{"compound": "CuGaOTe", "space_group": "P3m1, trigonal", "system": "at 4.5 GPa", "method": "GGA-PBE", "density of states within about 0.2 eV of the Fermi level [states/eV per atom]": 0.468, "mean Fermi velocity [10⁵ m/s]": 4.624}
{"compound": "wurtzite indium monoantimonide", "space_group": "P63mc, hexagonal", "method": "LAK", "calculated band gap [eV]": 0.00, "experiment": "InSb (zinc blende, F-43m): band gap = 0.24 eV"}
{"compound": "kyanite (Al2SiO5)", "method": "GGA-PBEsol", "shear modulus (Hill average) [GPa]": 123.2, "Young's modulus (Hill average) [GPa]": 300.6, "experiment": "shear modulus = 96.6 GPa (kyanite, 298 K); Al2SiO5 (sillimanite, Pnma): Young's modulus = 236 GPa (single crystal, isotropic average)"}
{"compound": "AgAl", "space_group": "R-3m", "system": "started as CuPt type", "method": "r²SCAN", "volume [Å³/atom]": 16.4}
{"compound": "AlB5P6", "space_group": "Amm2, orthorhombic", "method": "GFN1-xTB (tight binding)", "volume [Å³/atom]": 17.6}
{"compound": "BST 50/50", "space_group": "Fm-3m, cubic", "method": "HSE", "calculated band gap [eV]": 3.19, "experiment": "Ba0.5Sr0.5TiO3 (alloy, Pm-3m): optical gap = 3.05 eV (film, spin-coated at 5500 rpm on Si, annealed at 850 C, Tauc plot from reflectance)"}
{"compound": "TiSiO4", "space_group": "F-43m", "method": "GGA-PBE", "lattice constant a [Å]": 7.951, "density [g/cm³]": 1.849, "mean distance to the nearest neighbour [Å]": 1.662}
{"compound": "Cs2CdSe2O6", "space_group": "R-3m", "method": "GGA-PBEsol", "energy of formation [eV/atom]": -1.35}
{"compound": "V2SSe3", "system": "2D sheet, in the unit cell of W2SSe3", "method": "GGA-PBE", "largest spin moment on one atom [μB]": 0.861}
{"compound": "Y2MoN2O2", "space_group": "P-6m2, hexagonal", "method": "PET-OMat-S (machine-learned potential)", "lowest optical phonon at the zone centre (negative if imaginary) [cm⁻¹]": -84.64}
{"compound": "zinc(II) sulfide", "space_group": "P63mc, hexagonal", "system": "relaxed from P63mc polymorph 1", "method": "GGA-PBEsol", "lattice constant a [Å]": 3.789, "lattice constant c [Å]": 49.52, "density [g/cm³]": 4.205, "mean distance to the nearest neighbour [Å]": 2.320, "shortest distance from Zn to another atom [Å]": 2.319, "experiment": "a = 3.82, c = 50.08 Å (16-layer polytype, diffraction); ZnS (hexagonal, P63mc): density = 3980 kg/m³, or 3.98 g/cm³ (298 K)"}
{"compound": "ferrite (elemental iron)", "system": "biaxial ε_∥ = +1%, (001) plane", "method": "GGA-PBE", "volume [Å³/atom]": 11.5, "experiment": "unstrained Fe (Im-3m): volume = 11.84 Å³/atom (diffraction)"}
{"compound": "hafnium(IV) silicate", "space_group": "I41md, tetragonal", "method": "r2SCAN0", "calculated band gap [eV]": 6.25, "experiment": "HfSiO4 (amorphous): band gap = 6.0 eV"}
{"compound": "Ag3Cu3Bi2", "space_group": "Pmm2", "system": "-1.5% biaxial strain in the (001) plane", "method": "GGA-PBE", "lattice constant a [Å]": 4.395, "lattice constant b [Å]": 5.718, "lattice constant c [Å]": 6.066, "density [g/cm³]": 10.15, "mean distance to the nearest neighbour [Å]": 2.735, "shortest distance from Ag to its first shell of neighbours [Å]": 2.675}
{"compound": "KLaSn2O6", "space_group": "P4/mmm", "method": "r²SCAN", "lattice constant a [Å]": 4.055, "lattice constant c [Å]": 8.167, "density [g/cm³]": 6.325, "mean distance to the nearest neighbour [Å]": 2.186, "shortest distance from O to its first shell of neighbours [Å]": 2.006, "longest distance from O to its first shell of neighbours [Å]": 2.077}
{"compound": "RbKS3 (rubidium potassium sulfide)", "space_group": "Cmc21, orthorhombic", "method": "r²SCAN", "volume [Å³/atom]": 28.8}
{"compound": "CrNbVN3", "space_group": "P-62m", "method": "LAK", "density of states within about 0.4 eV of the Fermi level [states/eV per atom]": 0.213, "spin polarisation near the Fermi level [%]": 20.01, "largest spin moment on one atom [μB]": 1.669}
{"compound": "Hg2GaAlO4 (mercury gallium aluminum oxide)", "space_group": "P-3m1, trigonal", "method": "GGA-PBE", "density of states within about 0.2 eV of the Fermi level [states/eV per atom]": 0.462}
{"compound": "Ga2AlP3", "space_group": "P3m1", "system": "+2.4% biaxial strain in the (0001) plane, other dimensions held", "method": "MACE-MPA-0+D3(BJ) (machine-learned potential)", "lowest optical phonon at the zone centre (negative if imaginary) [cm⁻¹]": 50.43}
{"compound": "Ca3In2 intermetallic", "space_group": "P4/mbm, tetragonal", "method": "SevenNet-l3i5 (machine-learned potential)", "remark": "without LO-TO splitting", "top optical phonon [cm-1]": 157}
{"compound": "disodium disilicate", "space_group": "Ccc2, orthorhombic", "system": "biaxial ε_∥ = -0.5%, (001) plane", "method": "GGA-PBE", "energy relative to the unstrained cell [meV/atom]": 0.424, "mean in-plane stress, positive in tension [GPa]": -0.736}
{"compound": "MnHfO3 (manganese hafnium oxide)", "space_group": "R3c, rhombohedral", "system": "biaxial ε_∥ = +0.75%, (0001) plane", "method": "PBEsol+U", "net moment [μB/atom]": 0.00}
{"compound": "MgO", "space_group": "Fm-3m", "system": "+2.4% biaxial strain in the (001) plane, other dimensions held", "method": "GGA-PBEsol", "remark": "without LO-TO splitting", "top optical phonon [cm-1]": 401, "experiment": "unstrained MgO (rocksalt, Fm-3m): highest zone-centre phonon = 396 cm⁻¹ (single crystal, 300 K, infrared spectroscopic ellipsometry)"}
{"compound": "Cd4S3Se", "space_group": "P3m1, trigonal", "method": "HSE", "calculated band gap [eV]": 1.78}